- A15 GaMo3 in Pm-3n: vdW-DF3-opt2 length of lattice vector a 4.939 Å [experiment: a = 4.94 Å (A15)]
- bytízite (Cu3SbSe3): PBEsol length of lattice vector a 7.946 Å, unit-cell edge length b 10.508 Å, cell parameter along the c axis 6.708 Å [experiment: a = 7.987, b = 10.614, c = 6.837 Å (diffraction, on the paper's own axes)]
- cubic Laves phase Al2Sc: BLYP length of lattice vector a 7.649 Å [experiment: a = 7.579 Å (MgCu2 type)]
- Fe2P-type Pd2Ge: r2SCAN+D3 length of lattice vector a 6.646 Å, cell parameter along the c axis 3.478 Å [experiment: a = 6.67 Å (C22)]
- GaY in Cmcm: HSEsol length of lattice vector a 4.306 Å, unit-cell edge length b 10.764 Å, cell parameter along the c axis 4.043 Å [experiment: a = 4.302, b = 10.86, c = 4.073 Å (diffraction, on the paper's own axes)]
- NaCl-type LiI: rVV10 length of lattice vector a 6.006 Å [experiment: a = 6 Å (rock salt, X-ray diffraction)]
- V2C in Pbcn: PBEsol length of lattice vector a 4.506 Å, unit-cell edge length b 5.674 Å, cell parameter along the c axis 4.981 Å [experiment: a = 4.567, b = 5.744, c = 5.026 Å (diffraction, on the paper's own axes)]
- chalcopyrite AgAlSe2 in I-42d: rev-vdW-DF2 length of lattice vector a 5.997 Å, cell parameter along the c axis 11.012 Å [experiment: a = 5.968 Å]
- half-Heusler TiPtSn in F-43m: HSE06+D3 length of lattice vector a 6.084 Å [experiment: a = 6.16 Å (diffraction)]
- Cu2ZnSiS4 in Pmn21: vdW-DF-cx length of lattice vector a 7.296 Å, unit-cell edge length b 6.384 Å, cell parameter along the c axis 6.110 Å [experiment: a = 7.437, b = 6.4, c = 6.139 Å (single crystal, 296 K, single-crystal X-ray diffraction, on the paper's own axes)]
- RbOs2O6 in Fd-3m: RPBE length of lattice vector a 10.283 Å [experiment: a = 10.114 Å (β-pyrochlore)]
- Mo4Y2O15 in P2_1/c: r2SCAN+D3 (remark: D3 may have made this false) length of lattice vector a 6.763 Å, unit-cell edge length b 9.588 Å, cell parameter along the c axis 10.507 Å, unit cell parameter beta 105.56 ° [experiment: a = 6.811, b = 9.583, c = 10.512 Å (monoclinic, single crystal, 293 K, single-crystal X-ray diffraction, on the paper's own axes)]